trigonal BiPO4: calculated and measured properties

Volume. Calculations give 15.28 Å³/atom with r2SCAN meta-GGA, 15.8 Å³/atom with DFT (PBE), 15.04 Å³/atom with r2SCAN+rVV10 and 15.39 Å³/atom with HSE06 hybrid DFT. Experiment gives 15.08 Å³/atom (diffraction).

Density. Calculations give 5.47 g/cm³ with HSE06 hybrid DFT, 5.32 g/cm³ with DFT (PBE), 5.59 g/cm³ with r2SCAN+rVV10 and 5.51 g/cm³ with r2SCAN meta-GGA. Measurements give 5.534 g/cm³ (ximengite, X-ray).

Lattice constant c. Calculations give 6.473 Å with r2SCAN meta-GGA. In the lab it is 6.475 Å (ximengite).